Computed values

tetragonal Ga2 P1 Sb1 (space group #115); DFT (PBE); formation energy -0.2 eV atom⁻¹
monoclinic Co1 Ni2 Rh1 (space group #12); DFT (PBEsol); density ρ 10.20 g cm⁻³; mean nearest-neighbour (NN) spacing 2.484 angstrom; unit cell dimension a 8.362 angstrom; cell length b 2.548 angstrom; c 4.340 angstrom; conventional unit-cell parameter β 100.6 degrees
trigonal C2 Nb1 Si1 (space group #156); r2SCAN meta-GGA; average volume per atom 12 Å³/atom
GeBi2Te4 (space group R3m), +3% biaxial strain in the (0001) plane; rVV10; unit cell dimension a 4.556 angstrom; c 40.96 angstrom; density ρ 6.774 g cm⁻³; mean nearest-neighbour (NN) spacing 3.107 angstrom; minimum first-shell distance around Ge 2.950 angstrom; distance from germanium to the furthest atom in its first coordination sphere 2.950 angstrom [observed: unstrained GeBi2Te4 (hexagonal, R-3m): density = 7.54 g/cm³]
tetragonal Ca1 I2 O2 Zr1 (space group #99), under an applied pressure of 0.5 GPa; DFT (PBEsol); computed energy band gap 1.0 eV
trigonal Br1 I1 Sr1 (space group #156); rev-vdW-DF2; Voigt–Reuss–Hill shear modulus 6.54 GPa; aggregate Young's modulus Y (VRH) 16.82 GPa; c11 29.48 GPa; c12 8.67 GPa; c13 8.28 GPa
cubic Cu2O (cuprous oxide) (space group #224); WC; c44 1.36 GPa; polycrystalline Poisson's ratio ν (Hill average) 0.492; polycrystalline longitudinal sound velocity 4.634 km s⁻¹; polycrystalline transverse sound velocity 0.578 km s⁻¹; Debye temperature from elastic constants 84.35 K [observed: C44 = 10.9 GPa (4 K, ultrasonic pulse echo), Poisson's ratio = 0.455 (Cu2O type, Hill average from single-crystal elastic constants, ultrasonic pulse), longitudinal speed of sound = 4.5 km/s (single crystal), Debye temperature = 181 K (from elastic constants)]
hexagonal Ag1 Co3 (space group #187); PET-OMat-S (machine-learned potential); lowest Γ-point phonon frequency excluding acoustic modes (imaginary reported as negative) 60.24 cm-1
monoclinic Li1 Na1 O2 V1 (space group #8), under uniaxial strain of -0.75% in the [010] direction; DFT (PBE); average volume per atom 12 Å³/atom
rhombohedral C2 Ta1 Zr1 (space group #166); DFT (PBEsol); electronic DOS in a window of about ±0.2 eV centered on the Fermi energy 0.284 states/eV per atom; average Fermi velocity 7.233 10⁵ m/s
BiFeO3 (space group P4mm); DFT (PBE) (remark: not the ground state); maximum atom-resolved spin moment 3.520 μB [observed: BiFeO3 (R3c): ordered moment = 3.9 μB (for Fe, give or take 0.2, including the spin that spreads onto neighbouring oxygen, at 5 K, by inelastic neutron scattering, on a single crystal)]
trigonal Hf1 Mo1 N3 Ti1 (space group #156); DFT (PBEsol); density ρ 9.909 g cm⁻³; mean nearest-neighbour (NN) spacing 2.151 angstrom; unit cell dimension a 3.068 angstrom; c 7.488 angstrom; mean Mo-site bond distance (CN = 6) 2.176 angstrom
Nb1 Re1 S4, two-dimensional crystal, under an in-plane biaxial strain of +4.8%; SevenNet-0 (machine-learned potential) (remark: without LO-TO splitting); highest optical phonon frequency at Γ 368 cm-1
trigonal Mo1 S7 Se1 W3 (space group #156); PBE+D3(BJ); unit cell dimension a 3.167 angstrom; c 24.41 angstrom; density ρ 7.448 g cm⁻³; mean nearest-neighbour (NN) spacing 2.416 angstrom; minimum first-shell distance around S 2.394 angstrom; distance from sulfur to the furthest atom in its first coordination sphere 2.410 angstrom
IrAu (space group Pm-3m); rSCAN; formation energy 0.7 eV atom⁻¹
tetragonal Al1 In1 Sb2 (space group #122), +1% isotropic strain within the (001) plane; DFT (PBEsol); lowest Γ-point phonon frequency excluding acoustic modes (imaginary reported as negative) 45.78 cm-1